HSE06 run on LiAg₇P₈O₂₈ (No. 5) finished: calculated band gap = 0.98 eV
r²SCAN run on AlHo₃N (No. 221) (remark: 4f levels left out) finished: calculated band gap = 0.00 eV
DD-r2SCANH with spin-orbit coupling run on Sr₂P₂S₆ (No. 14) finished: calculated band gap = 5.05 eV
HSE06 run on LiScGeO4 (Pnma) finished: calculated band gap = 6.00 eV
r2SCAN+U+rVV10 run on CaCuF4 (I4/mcm) finished: calculated band gap = 3.79 eV
r2SCAN+rVV10 run on BiMgK (No. 129) finished: calculated band gap = 0.98 eV [measured: band gap = 0.02 eV (single crystal, 5.2 K, scanning tunnelling spectroscopy)]
HSE06 run on pyrochlore Y2Ge2O7 (Fd-3m) finished: calculated band gap = 5.12 eV
HSE06 run on Sb4O5Br2 (P21/c) finished: calculated band gap = 3.15 eV [measured: band gap = 3.4 eV (powder, UV-vis absorption edge)]
r2SCAN+U run on CaCrTiP₃O₁₂ (No. 161) finished: calculated band gap = 2.58 eV
r²SCAN run on Ti₈C₃N₄ (No. 12) finished: calculated band gap = 0.00 eV
HSE06 with spin-orbit coupling run on chalcopyrite CuTlS₂ (No. 122) finished: calculated band gap = 0.14 eV
HSE06 run on DyPr₃O₆ (No. 148) (remark: 4f levels left out) finished: calculated band gap = 5.39 eV